Within r2SCAN, SrGe2P2 in #105 is found to have an average volume per atom of 23.6 Å³/atom.

PdLi2H2 in #139 was studied in r2SCAN, where its average volume per atom equals 9.9 Å³/atom.

Within r2SCAN, TaCsS3 in #186 is found to have an average volume per atom of 28.8 Å³/atom.

Within r2SCAN, PtGeTe in Pca21 is found to have an average volume per atom of 20.9 Å³/atom.

Within r2SCAN, Cu2ScSi2 in #139 is found to have an average volume per atom of 14.5 Å³/atom.

Within r2SCAN, Ga2Ba3O5Cl2 in #199 is found to have an average volume per atom of 20.4 Å³/atom.

Cd4AgP3 in #123 was studied in r2SCAN, where its average volume per atom equals 27.2 Å³/atom.

Within r2SCAN+rVV10, Pt2Sr2I in #194 is found to have an average volume per atom of 30.1 Å³/atom.

Within r2SCAN+rVV10, BiCaLiSe3 in #8 is found to have an average volume per atom of 24.8 Å³/atom.

As measured, CuTe (Pmmn) has a volume of 22.45 Å³/atom (diffraction). vulcanite CuTe in #59 was studied in r2SCAN+rVV10, where its average volume per atom equals 22.7 Å³/atom.

Within PBEsol, NbInPbS2 in #38 is found to have an average volume per atom of 22.1 Å³/atom.

SrB2O3F2 in #150 was studied in r2SCAN, where its average volume per atom equals 9.7 Å³/atom.